First-principles data

According to G0W0 from r2SCAN, plus r2SCAN's shift by spin-orbit coupling, Ag4V2O7 [Pbca] (on the r2SCAN structure) has a calculated least direct gap of 2.73 eV.

According to optB86b-vdW, D022 VAl3 [I4/mmm] has a magnetic moment of 0.0 μB/atom.

At the SCAN level, hexagonal TaB2 shows a formation energy of -0.6 eV/atom. In the lab, TaB2 (P6/mmm) shows a formation enthalpy of -209.2 kJ/mol (298 K).

According to r2SCAN+rVV10, MgNb2O6 [Pbcn] has a volume of 11 Å³/atom. Experimentally, it has a volume of 11.31 Å³/atom (diffraction).